With SevenNet-l3i5 (machine-learned potential), we obtain for RhCo₃ (P2₁/m, no. 11) (-3% biaxial strain in the (100) plane) an E_strain of 13.40 meV/atom and a mean in-plane stress σ∥ (positive = tensile) of -5.834 GPa.

With SCAN, we obtain for Sr₂ZrRuO₆ (I4/m, no. 87) (remark: doubtful: it includes the strain energy of another functional's geometry) a ΔHf of -2.85 eV atom⁻¹.

Calculations on SnAs₂Se₂Te₂ (R3m, no. 160) with DFT-LDA yield a lowest zone-center optical phonon frequency (negative if imaginary) of 39.90 cm^-1.

With revPBE, we obtain for c-indium sesquioxide a calculated minimum vertical band gap of 0.817 eV. In the lab, it shows an optical gap of 3.75 eV (direct, undoped).

With DFT (PBEsol), we obtain for In₂AlN₂Sb (Imm2, no. 44) a lowest zone-center optical phonon frequency (negative if imaginary) of 65.96 cm^-1.

With PET-OMat-S (machine-learned potential), we obtain for Fe₄Co₃Ni (P4/mmm, no. 123) a ΔHf of -0.02 eV atom⁻¹.

With PET-MAD-S 1.6 (machine-learned potential), we obtain for TaZr3Si3Ge (Pmm2) a mean atomic volume of 17.9 Å³/atom.

With SCAN, we obtain for AlB₂N₃ (C2/m, no. 12) a calculated E_gap of 3.43 eV.

With DFT-LDA, we obtain for GeSb₂S₄ (R3m, no. 160) (-1.6% biaxial strain in the (0001) plane) a mean atomic volume of 21.2 Å³/atom.

Calculations on ordered ZnS₀.₅Se₀.₅ (P4̄m2, no. 115) with HSE06 hybrid DFT yield a calculated E_gap of 2.31 eV.

With DFT (PBEsol), we obtain for LiInCl₄ (R3̄m, no. 166) (at 4 GPa) a mean atomic volume of 20.2 Å³/atom.

With DFT (PBE), we obtain for Si6O (P-31c) a DOS near EF (about ±0.4 eV) of 0.368 states/eV per atom.

Calculations on In (Im-3m) (+2% uniaxial strain along [111]) with DFT (PBEsol) yield a calculated E_gap of 0.00 eV. In experiments on unstrained In (I4/mmm), the band gap is 0 eV (a metal, no gap).

Calculations on TiWTaC₃ (P3m1, no. 156) with DFT (PBEsol) yield a DOS near EF (about ±0.2 eV) of 0.360 states/eV per atom.

Calculations on 2H-SiC (P63mc) (-1% biaxial strain in the (0001) plane) with r2SCAN meta-GGA yield a mean atomic volume of 10.2 Å³/atom. Measurements on unstrained SiC (P63mc) find a volume of 10.34 Å³/atom (diffraction).

With DFT (PBE), we obtain for TaMo₂ (Fmmm, no. 69) (-0.75% biaxial strain in the (001) plane) a distance from Mo to its farthest first-shell neighbor of 3.237 Å and a strain component in the direction normal to (001) of 0.724 %.

Calculations on hcp yttrium (P6₃/mmc, no. 194) (at 1.5 GPa) with DFT (PBEsol) yield a volume strain εV of -3.359 %.

With DFT (PBEsol), we obtain for Ba₄HfO₆ (R3̄c, no. 167) a mean atomic volume of 18.0 Å³/atom.

Calculations on ordered In₀.₅Ga₀.₅S₀.₁₂₅Se₀.₈₇₅ (Pm, no. 6) (-1.2% uniaxial strain along [010]) with PBE+D3(BJ) yield a mean atomic volume of 26.4 Å³/atom.

Calculations on ScPb₂NbO₆ (Pmm2, no. 25) with SevenNet-0 (machine-learned potential) yield a mean atomic volume of 14.7 Å³/atom.

With PET-OMat-S+D3(BJ) (machine-learned potential), we obtain for ordered W₀.₂₅Mo₀.₇₅S₂ (P6̄m2, no. 187) a mean atomic volume of 17.5 Å³/atom.

Calculations on matlockite-type yttrium oxychloride with DFT (PBE) (remark: without LO-TO splitting) yield a highest optical phonon frequency at Γ of 504 cm^-1.

Calculations on HgMg₂SeTe₂ (P3m1, no. 156) (+2.4% biaxial strain in the (0001) plane, other dimensions held) with DFT (PBEsol) yield a calculated minimum vertical band gap of 0.302 eV.

Calculations on Li₂GeWO₆ (P4/m, no. 83) (on the lattice of Li2PbWO6) with PBE+U yield a calculated minimum vertical band gap of 0.877 eV.

With PBE0@PBE, we obtain for Pb₂SbBr (P3m1, no. 156) (+1.5% biaxial strain in the (0001) plane, other dimensions held) a calculated E_gap of 1.19 eV.

Calculations on Cd₃Zn₃S₄Se₂ (P3m1, no. 156) (-3% biaxial strain in the (0001) plane) with DFT (PBE) yield a strain component in the direction normal to (0001) of 2.104 %.

Calculations on ordered WS₁.₅Se₀.₅ (P3m1, no. 156) with r2SCAN meta-GGA yield a calculated minimum vertical band gap of 1.575 eV.

Calculations on K₂PtC₂ (P3̄m1, no. 164) (+4.5% biaxial strain in the (11-20) plane, other dimensions held) with DFT (PBEsol) yield a mean nearest-neighbour distance of 2.146 Å, a shortest Pt–X distance (X in the first shell) of 2.061 Å and a distance from Pt to its farthest first-shell neighbor of 2.061 Å.

Calculations on IrCo₂Ni (P3m1, no. 156) with DFT (PBEsol) yield an a of 2.583 Å, a c-axis lattice parameter of 8.068 Å, a mass per unit volume of 13.14 g/cm³ and a mean nearest-neighbour distance of 2.462 Å.

Calculations on Sn₆SSe₃Te₂ (C2/m, no. 12) (+1.2% biaxial strain in the (001) plane) with PET-OMat-S (machine-learned potential) yield a mean atomic volume of 29.3 Å³/atom.

With PBE+D3(BJ), we obtain for a two-dimensional structure of germanium diselenide (+3.2% biaxial strain in its plane) a conduction band minimum below the vacuum level of 5.80 eV.

With HSE06@PBE, we obtain for KLi₆BiO₆ (R3̄m, no. 166) (+1.5% uniaxial strain along [1-100]) a calculated minimum vertical band gap of 3.010 eV.